Calculated properties

compound & space group & method & result & expt. \\
\hline
Cu2GaAlTe4 & I-4 & HSE06+D3 & computed least direct gap 1.89 eV; computed band gap with spin-orbit coupling 1.50 eV; density 5.80 g/cm³; energy above competing phases 0 meV/atom & Cu2GaAlTe4 (alloy, I-42d): band gap 1.65 eV (film, optical absorption), band gap 1.45 eV (nanostructure) \\
La2CrO6 & C2/c & r2SCAN & volume 14 Å³ per atom & volume 14.26 Å³/atom (diffraction) \\
Sc4PdTe & P21/m & r2SCAN & volume 22 Å³ per atom & - \\
HfB12 & Fm-3m & r2SCAN & shear modulus 213 GPa; Young's modulus 495 GPa & - \\
ordered InAs0.125P0.875 & F-43m & HSE06 & computed band gap with spin-orbit coupling 1.16 eV; density 4.82 g/cm³; energy above competing phases 4 meV/atom & - \\
murdochite-type Ni6MnO8 & - & r²SCAN+U & free energy of adsorbed OH 2.05 eV; overpotential of oxygen evolution 0.82 V; free energy of the step from OH to O 1.91 eV; distance from 1.6 eV of the free energy of the step from OH to O 0.31 eV & - \\
(101)-oriented Zr2Pt surface & I4/mcm & r2SCAN & surface energy 1.8 J/m² & - \\
CaAu3Sn2 & C2/m & r2SCAN & formation energy -0.4 eV per atom & - \\